Crystal	Space group	System	Functional	Remark	Result	experimental value
orthorhombic MgCuAs	No. 62	-	r²SCAN	-	calculated band gap 0.00 eV	-
triclinic Mg2In2O5	No. 1	spin-unpolarized	r2SCAN+U	-	formation energy -2.37 eV per atom	-
trigonal Nb2W3Mo4	No. 164	(10-11) surface	r²SCAN	-	work function 3.76 eV	-
rhombohedral ScPd4Ga3	No. 146	(11-23) surface	r²SCAN	-	surface energy 1.32 J/m²	-
triclinic Mo2OBr2Cl4	No. 2	-	r2SCAN+rVV10	-	volume 23.2 Å³ per atom	-
Sn7Ge3	C2/m	-	r²SCAN	-	volume 31.4 Å³ per atom	-
monoclinic V2Au3P3	No. 12	-	r2SCAN+rVV10	-	formation energy -0.42 eV per atom	-
orthorhombic aluminum phosphate (AlPO4)	No. 65	-	r²SCAN	-	electronic permittivity by r2SCAN 3.29	AlPO4 (P3221): electronic permittivity = 2.35 (along c, optical value quoted from Weber's handbook)
orthorhombic Mn13O16(PO4)2	No. 24	-	r2SCAN+U	-	formation energy -2.11 eV per atom	-
monoclinic SrZnTe2	No. 14	-	r²SCAN	-	density 4.94 g/cm³; energy above competing phases 119 meV/atom; cohesive energy 3.14 eV/atom	-
orthorhombic BaCrS3	No. 19	double counting: following, bands: pbesol, kelvin: 600	PBEsol+DMFT at 600 K	-	magnetic ions' share of the states at the poorer edge of that gap 60 %	-
rhombohedral Cu5GaO4	No. 166	-	r²SCAN	-	calculated least direct gap 0.22 eV	-
tetragonal yttrium oxide (Y2O3)	No. 122	-	r²SCAN	-	bulk modulus 130 GPa	Y2O3 (Ia-3): bulk modulus = 145 GPa
rhombohedral SrCdFe2O6	No. 155	-	r²SCAN	-	largest atomic moment 3.33 μB; magnetisation 0.00 T; size of the spin polarisation at Fermi level 0.00 %; lead of parallel spins over the best other order -13 meV per magnetic atom	-
monoclinic Ca5Si6O17·6H2O	No. 8	-	HSE06	-	calculated band gap 6.42 eV	-
HfW2O6	P21/c	-	r2SCAN+rVV10	-	density 10.39 g/cm³; energy above competing phases 26 meV/atom; cohesive energy 7.20 eV/atom; states at Fermi level 0.09 per eV per atom	-
orthorhombic HgTa2O6	No. 60	-	r²SCAN	-	formation energy -2.48 eV per atom	-
trigonal SrZr2As3	No. 164	-	SCAN	-	calculated band gap 0.00 eV	-
rhombohedral arsenic pentafluoride (AsF5)	No. 155	-	r2SCAN+rVV10	-	bulk modulus 11 GPa	-
hexagonal LaCoNiIr3	No. 187	double counting: fixed, bands: pbesol, kelvin: 600	PBEsol+DMFT at 600 K with a fixed double counting, paramagnetic	-	paramagnet's gap by DMFT 0.0 eV; mass enhancement by DMFT 1.44; electronic heat capacity coefficient γ by DMFT, per formula unit 21.9 mJ/(mol K²); paramagnet's largest lasting local moment along one axis by DMFT 0.61 μB; largest instantaneous local moment along one axis by DMFT 1.59 μB	-
tetragonal silicon disulfide	-	-	HSE06	-	calculated band gap 4.20 eV	-
orthorhombic Mn2Pt	No. 63	-	r²SCAN	-	bulk modulus 137 GPa	-
rhombohedral PdTe6O13	No. 148	-	HSE06+D3	-	calculated band gap 3.35 eV	-
tetragonal Na2RaSiO4	No. 121	-	r²SCAN	the crystal is unstable	energy given off in reacting with ice 1.02 eV per molecule	-